Computed values

- Pr3Sn in Pm-3m: derived from VASP (r²SCAN), and from the RPA on the lowest face (on RPBE's orbitals, with r²SCAN's relaxation) Gb/γ_s with b the interatomic spacing and γ_s from the RPA 6.15
- ordered Ba₀.₅Ca₀.₅Sn(041) surface in No. 63: DFT (r2SCAN) surface energy σ 0.49 J/m²
- Mg3MoO6 in R3: hybrid DFT (HSE06) theoretical min. direct gap 4.02 eV
- Ta2Be17 in R-3m: DFT (r2SCAN) total magnetic moment per atom 0.00 μ_B/atom
- Zr5TiN6 in C2/m: DFT (PBEsol) total magnetic moment per atom 0.00 μ_B/atom
- BaAl₂Te₂Se₂(011) surface in No. 66: DFT (r2SCAN) surface energy σ 0.20 J/m²
- Li₂V₁₂O₂₉ in No. 12: r²SCAN+U (remark: the magnetic order is undecided) total magnetic moment per atom 0.09 μ_B/atom
- Sr₂Ca₂In₂N in No. 141: hybrid DFT (HSE06) theoretical band gap E_g 0.00 eV
- SrIrP in No. 198: DFT (r2SCAN) formation energy -1.13 eV atom⁻¹
- Y₄In₃(BAs₂O₈)(AsO₄)₆ in No. 121: B3LYP theoretical band gap E_g 4.46 eV
- Tl2AsF5 in Cm: r²SCAN+rVV10 formation energy -2.11 eV atom⁻¹
- pyrochlore Y₂V₂O₇: DFT (r2SCAN) volume per atom 11.4 Å³/atom
- ZrSnO₃ in No. 148: hybrid DFT (HSE06) theoretical band gap E_g 2.96 eV
- KPrMo₂O₈ in No. 15: HSEsol (remark: 4f levels left out) theoretical band gap E_g 4.98 eV
- TiWRe₂ in No. 225: r²SCAN+rVV10 bulk elastic modulus 310 GPa
- AcTe in No. 225: r²SCAN+rVV10 bulk elastic modulus 58 GPa
- GeAs₂Se₄ in No. 8: hybrid DFT (HSE06) theoretical min. direct gap 0.74 eV, theoretical band gap including spin-orbit coupling 0.70 eV
- ThHfNb2C4 in P2/m: DFT (r2SCAN) bulk elastic modulus 238 GPa
- Rb₆PdGe₂ in No. 166: DFT (r2SCAN) total magnetic moment per atom 0.00 μ_B/atom
- Pt2Al in Pnma: DFT (r2SCAN) minimum site-exchange energy of two unlike atoms 1.70 eV
- NiCr₂S₄ in No. 12: DFT (r2SCAN) total magnetic moment per atom 0.00 μ_B/atom
- Er₃HfN₄ in No. 65, neutral V_N: DFT (r2SCAN) (remark: 4f moments left out) vacancy-induced Δμ_tot 0.00 μB
- TaS₅ in No. 11: r²SCAN+D4 bulk elastic modulus 31 GPa
- orthorhombic GdTiO₃(100) surface: RPBE hydrogen adsorption energy calculated with the RPBE functional -0.82 eV, nitrogen adsorption energy calculated with the RPBE functional -1.58 eV, RPBE adsorption energy difference E_ads(H) − E_ads(N) 0.76 eV
- Mg₂Cd₂Te₃Se in No. 5: DD-r²SCANH with spin-orbit coupling theoretical band gap E_g 2.64 eV
- K₂SnSe₃ in No. 2: r²SCAN+rVV10 shear modulus G 8 GPa, Young modulus 21 GPa
- CdBeTe2 in Pna21: hybrid DFT (HSE06) theoretical min. direct gap 2.73 eV
- UB₁₂ in No. 225, compare: elements: DFT (PBEsol) V_PBEsol 7.82 Å³/atom, PBEsol formation energy -0.268 eV atom⁻¹, largest magnetic moment on any atom in GGA-PBEsol 0.00 μB [lab value: volume 8.01 Å³/atom (diffraction), formation enthalpy -433.2 kJ/mol (298 K)]
- Tb₃Ni₆Ge₂ in No. 229: DFT (r2SCAN) volume per atom 15.5 Å³/atom
- CdBeS₂ in No. 33: DFT (r2SCAN) volume per atom 19.1 Å³/atom
- YFeW₂O₈ in No. 2: r²SCAN+U volume per atom 11.8 Å³/atom
- AgZn₂InS₄(001) surface in No. 121: DFT (r2SCAN) surface energy σ 0.63 J/m²